Simulation summary

Crystal  Symmetry  System  Functional  Remark  Result  lab value
Mg4AlSb  R-3m  -  BLYP  doubtful  density of states within about 0.4 eV of the Fermi level 0.195 states/eV per atom  -
K5Ba2Sb3  #139  -  DFT (PBEsol)  -  lattice constant a 5.808 Å; lattice constant c 25.43 Å; density 3.236 g/cm³; mean distance to the nearest neighbour 3.576 Å; shortest distance between two atoms 3.467 Å  -
NaLi3Cu4O4  #44  -  DFT (PBEsol)  -  volume 12.3 Å³/atom  -
zinc-blende ZnS  #216  -  DFT (PBEsol)  -  volume 19.2 Å³/atom  volume 19.78 Å³/atom (diffraction)
CdCr2Se4  #141  -  DFT-LDA  -  calculated widest gap near the Fermi level 0.276 eV; calculated gap between filled and empty levels 0.276 eV  CdCr2Se4 (Fd-3m): band gap 1.16 eV (20 K)
In  -  film with its surfaces parallel to the (0001) planes, about 14 Å thick, with Bi for the outermost In  DFT (PBE)  -  mean distance to the nearest neighbour 3.353 Å; height between the outermost atoms 11.35 Å; distance from a replaced site to the nearest atom of the rest of the film 3.391 Å  -
Ca3Ag3As2P  #157  -  DFT (PBE)  -  calculated gap between filled and empty levels 0.035 eV  -
Pd8GeSi7  Pm  -  PET-MAD-S 1.6 (machine-learned potential)  -  bulk modulus 143 GPa  -
In2AlP2As  Imm2  (100) surface, 4.2 Å film  DFT (PBE)  -  ionization energy 5.49 eV  -
B4AlSb5  #44  -  DFT (PBE)  -  energy of formation 0.36 eV/atom  -
GeSi5N8  #6  neutral missing nitrogen atom (VN) (site 8 of 8), 28-atom cell  DFT (PBE)  -  mean outward shift of the defect site's first shell of neighbours -0.036 Å; largest shift of a host atom 0.040 Å  -
(11-20) GaAl4P2Sb3 surface  #160  6.2 Å film  PBE+D3  doubtful: it includes the strain energy of another functional's geometry  surface energy 0.75 J/m2  -
hexagonal close-packed Re  -  neutral hydrogen interstitial (H_i), 48-atom cell  rev-vdW-DF2  -  density of states within about 0.4 eV of the Fermi level 0.778 states/eV per atom  -
Mg6CuSb  #38  cadmium-on-magnesium substitution (CdMg) (next to 2 Cu and 10 Mg), 16.7% Cd  DFT (r2SCAN)  -  density of states within about 0.4 eV of the Fermi level 0.286 states/eV per atom  -
Li4InGa3Se8  #160  -  optB88-vdW  doubtful: it includes the strain energy of another functional's geometry  energy of formation -0.84 eV/atom  -
RuPdSi2  P21  (001) surface, 14.2 Å film  DFT (PBE)  -  work function 4.73 eV  -
Ta3Ti  Fm-3m  neutral Ti vacancy, 32-atom cell, Ti-rich  PET-OMAD-S (machine-learned potential)  -  defect formation energy 2.72 eV  -
WGeSi  I4mm  -  DFT (PBE)  -  lowest optical phonon at the zone centre (negative if imaginary) 176.6 cm⁻¹  -
(110) zinc-blende SnGe surface  -  4.3 Å film, hydrogen-capped  DFT (PBE)  -  calculated band gap 1.39 eV  -
(11-20) Ba2PCl surface  #166  6.9 Å film  DFT (r2SCAN)  -  mean distance to the nearest neighbour 3.105 Å; distance between the film's outermost nuclei 4.475 Å; shortest distance between two atoms 3.020 Å  -
Li3Sc  #221  -  DFT (r2SCAN)  -  bulk modulus 23 GPa  -
anti-CdI2-type Ti2O  -  -  DFT (PBEsol)  -  volume 11.9 Å³/atom  -
Sn  -  (110) film, about 10 Å thick, with Ge for the outermost Sn  DFT (PBE)  -  density of states within about 0.2 eV of the Fermi level 0.633 states/eV per atom  -
WS2  P63/mmc  -  PET-MAD-S 1.6+D3(BJ) (machine-learned potential)  -  volume 18.0 Å³/atom  volume 17.68 Å³/atom (diffraction)